Simulation summary

ordered Hf<sub>0.25</sub>Ti<sub>0.75</sub>O<sub>2</sub> in Cmmm by PBEsol → volume 11 Å³ per atom
TaGa in P4/mmm by PBE → volume 17 Å³ per atom
Cd<sub>2</sub>ZnTe<sub>3</sub> in I-4m2 by PBE+D3(BJ) → mean electron mass 0.07 electron masses
ordered YIn<sub>0.5</sub>Ga<sub>1.5</sub>N<sub>3</sub> in P31m by HSE06@PBE → theoretical smallest direct gap 2.415 eV
Ruddlesden-Popper La<sub>2</sub>CoO<sub>4</sub> in I4/mmm, +1% uniaxial strain along [100] by PBE (remark: doubtful) → net moment 0.3 μB per atom
Pt<sub>2</sub>Si in Pnma, on the lattice of Ni2Si by PBEsol → density of states within about 0.4 eV of the Fermi level 0.268 states/eV per atom
Zn5S3Se2 in R3m, -2.4% uniaxial strain along [1-100] by LDA → lattice constant a 3.766 Å, lattice constant c 47.21 Å, density 4.907 g/cm³, mean distance to the nearest neighbour 2.321 Å, shortest distance from Se to its first shell of neighbours 2.369 Å, longest distance from Se to its first shell of neighbours 2.411 Å
Al<sub>3</sub>NPAs in P3m1, -2.4% biaxial strain in the (0001) plane by HSE06 → theoretical band gap 0.0 eV
Sc2AgGeN4 in P-6m2, +2.25% shear strain between [0001] and [11-20] by PBE (remark: doubtful) → density of states within about 0.2 eV of the Fermi level 0.218 states/eV per atom
Hf<sub>2</sub>Ru<sub>3</sub>N<sub>5</sub> in I4/mmm by PBE → theoretical band gap 0.0 eV
LT-TiPtGe, +2.4% uniaxial strain along [001] by PBEsol (remark: without LO-TO splitting) → top optical phonon 249 cm⁻¹
NiRu in R-3m, +1.2% biaxial strain in the (0001) plane by PBE → density of states within about 0.2 eV of the Fermi level 1.545 states/eV per atom, mean Fermi velocity 3.011 10⁵ m/s, energy relative to the unstrained cell 6.054 meV/atom, mean in-plane stress, positive in tension 6.033 GPa
InGaN2 in P3m1 by SevenNet-l3i5+D3(BJ) (machine-learned potential) → bulk modulus 146 GPa
Bi6Te5Se in P3m1, +2% uniaxial strain along [1-100] by HSE06@PBE (remark: doubtful: the gap is so narrow that the bands may be crossed or inverted) → theoretical smallest direct gap 0.154 eV
IrPtO<sub>4</sub> in Cmmm by LDA → density of states within about 0.2 eV of the Fermi level 0.700 states/eV per atom
Al<sub>3</sub>SbAs<sub>2</sub> in P3m1 by PBEsol (remark: without LO-TO splitting) → top optical phonon 368 cm⁻¹
ordered Hf<sub>0.4</sub>Zr<sub>0.2</sub>Ti<sub>0.4</sub>N in R-3m by WC (remark: doubtful: it includes the strain energy of another functional's geometry) → energy of formation -1.9 eV per atom
WCo<sub>2</sub>Si in Fm-3m by SevenNet-l3i5 (machine-learned potential) (remark: without LO-TO splitting) → top optical phonon 175 cm⁻¹
CuZr in Pm-3m, +1% uniaxial strain along [110] by PBE+rVV10L → density of states within about 0.2 eV of the Fermi level 1.359 states/eV per atom, mean Fermi velocity 2.978 10⁵ m/s
ordered MnSe<sub>0.5</sub>Te<sub>0.5</sub> in P-6m2, -3.6% uniaxial strain along [0001], other dimensions held by PBEsol (remark: doubtful) → density of states within about 0.2 eV of the Fermi level 0.363 states/eV per atom
CuHgSBr in Pmma by PBE (remark: doubtful) → hole mass (harmonic mean over directions) 1.040 m_e
Sn2SbVO6 in Amm2 by rev-vdW-DF2 → density 5.254 g/cm³, mean distance to the nearest neighbour 1.971 Å, lattice constant a 6.313 Å, lattice constant b 3.662 Å, lattice constant c 13.84 Å, mean distance from the V site to its 4 nearest neighbours 1.807 Å
Ba<sub>2</sub>ZrNbO<sub>6</sub> in Fm-3m by PBE → bulk modulus 159 GPa
Sb<sub>2</sub>Te<sub>3</sub> in R-3m, +2% biaxial strain in the (0001) plane by optB88-vdW → theoretical band gap 0.0 eV [expt.: unstrained Sb2Te3 (rhombohedral tetradymite-type, R-3m): band gap = 0.24 eV (300 K, tunnelling spectroscopy)]
BaFeO<sub>3</sub> in P6<sub>3</sub>/mmc, +4.5% shear strain between [1-100] and [11-20] by PBEsol → mean distance to the nearest neighbour 2.054 Å, shortest distance from Ba to its first shell of neighbours 2.761 Å, longest distance from Ba to its first shell of neighbours 3.016 Å
omega-Ti, at 8 GPa by PBE → mean Fermi velocity 2.397 10⁵ m/s
hcp Cd in P63/mmc by PBEsol (remark: doubtful: the k-mesh, or the interpolation on it, may be too coarse) → lattice constant a 2.955 Å, lattice constant c 5.461 Å, density 9.038 g/cm³, mean distance to the nearest neighbour 2.955 Å [expt.: a = 2.979, c = 5.618 Å (HCP), density = 8.64 g/cm³ (distorted hcp)]
Al, +2% uniaxial strain along [111] by PBEsol → density of states within about 0.2 eV of the Fermi level 0.394 states/eV per atom, mean Fermi velocity 15.04 10⁵ m/s, energy relative to the unstrained cell 1.364 meV/atom, uniaxial stress, positive in tension 2.185 GPa
SnGe3O8 in Cmmm, -4.5% uniaxial strain along [001], other dimensions held by PBEsol → hole mass (harmonic mean over directions) 1.377 m_e
CdZnSe2 in P3m1, +1% biaxial strain in the (0001) plane by WC → lowest optical phonon at the zone centre (negative if imaginary) 29.76 cm⁻¹
B1 NaH, +1.2% uniaxial strain along [001] by PBEsol → static permittivity 10
tetragonal WO<sub>3</sub> in P4/nmm by r2SCAN (remark: doubtful) → mean electron mass 0.27 electron masses [expt.: WO3 (P21/c): electron mass = 0.9 m_e (298 K, approximate value)]